Simulation summary

tetragonal BiOBr in P4/nmm, sheet, 3 layers
functional: DFT (r2SCAN)
conduction band minimum below the vacuum level: 4.81 eV

WSSe in Cm, sheet, layer count 2
functional: PET-OMat-S+D3(BJ) (machine-learned potential)
cleavage energy: 0.56 J/m2

GaP in R-3m, (0001) surface, 6.3 Å film
functional: HSE06@PBE
VBM depth below vacuum: 4.95 eV
experiment: GaP (F-43m): ionisation energy = 6.01 eV

Rh2CdSn in Fm-3m
functional: DFT-PBE
electronic density of states near the Fermi level (within about 0.2 eV): 0.602 states/eV per atom
average band velocity magnitude at EF: 3.815 10⁵ m/s

GeSb2Se4 in R3m, sheet, 1-layer
functional: vdW-DF-cx
remark: doubtful
VBM depth below vacuum: 5.67 eV

rock-salt InN
functional: DFT (LDA)
computed band gap Eg: 0.00 eV
experiment: InN (P63mc): band gap = 0.69 eV

Ge2Si3 in C2/m, neutral Ge vacancy (next to 1 Ge and 3 Si), 30-atom cell
functional: mBJ
total spin magnetic moment of the cell: 0.057 μB
largest local magnetic moment (spin contribution): 0.010 μB

TiRuO4 in P-42_1m
functional: SCAN
remark: doubtful: it includes the strain energy of another functional's geometry
formation enthalpy: -2.25 eV/atom

Li8PbO6 in R-3, neutral Li vacancy (V_Li) (3-fold site), 30-site supercell, all Δμ = 0 relative to the elemental phases
functional: DFT-PBEsol
E_form: 4.23 eV

orthorhombic NiGe (001), d_slab = 5.7 Å
functional: revPBE
electronic density of states near the Fermi level (within about 0.2 eV): 0.550 states/eV per atom

TaMoS2Se2 in P3m1, substitutional P on the Se site (P_Se) (next to 3 Mo), 1 out of 8
functional: DFT (r2SCAN)
remark: doubtful: it includes the strain energy of another functional's geometry
ΔE_sub: 1.42 eV

Ta3Nb3C2N in P3
functional: LAK
remark: doubtful: it includes the strain energy of another functional's geometry
excess enthalpy over a mechanical mixture of P31m TaNbN and P31m TaNbC: -14.13 meV/atom

Mg4S2SeTe in Cmmm, neutral Se vacancy, 32-atom cell
functional: DFT-PBE
computed largest spacing between adjacent energy levels near the Fermi level: 0.595 eV
computed E_LUMO − E_HOMO: 0.595 eV

CdZnP2S6 in C2, sheet, 2 layers
functional: hybrid DFT (HSE06)
computed Eg^dir: 3.614 eV

IrCu2Al3 (100) in Cmmm, d_slab = 6.3 Å
functional: DFT-PBE
electronic density of states near the Fermi level (within about 0.2 eV): 0.317 states/eV per atom

WMoS4 in Pmmn, sheet, 2 layers
functional: rev-vdW-DF2
remark: doubtful
conduction-band effective mass: 0.79 m₀

CeAsS in P4/nmm, substitutional Se on the S site (Se_S), with 25% selenium
functional: DFT (LDA)
remark: doubtful
total spin magnetic moment of the cell: 2.362 μB

In, (111) film, roughly 9 Å in thickness, outermost In sites occupied by Ta
functional: revPBE
work function: 4.11 eV

SnSSe in P21/m, sheet, 2 layers
functional: PBE+rVV10L
VBM depth below vacuum: 6.07 eV

CuNi3 in Pm-3m
functional: DFT-PBEsol
bulk elastic modulus: 214 GPa

CNH6F in R3m, sheet, 2 layers
functional: r2SCAN+D3(BJ)
remark: doubtful
conduction band minimum below the vacuum level: 4.48 eV

HgLi3 in Fm-3m
functional: DFT-PBE
volume: 17.7 Å³/atom
experiment: volume = 17.65 Å³/atom (diffraction)

wittichenite Cu3BiS3, substitutional Se on the S site (Se_S) (site 2 of 3), 1 out of 12
functional: DFT-PBE
lattice parameter along the a axis: 6.905 Å
b-axis lattice constant: 7.783 Å
cell length c: 10.46 Å
mean dopant-site bond length (CN = 4): 2.530 Å
atomic volume change ΔΩ/Ω0: 0.900 %

InGa3Se4 in Cm, sheet, layer count 2
functional: PBE+D3
computed band gap Eg: 1.28 eV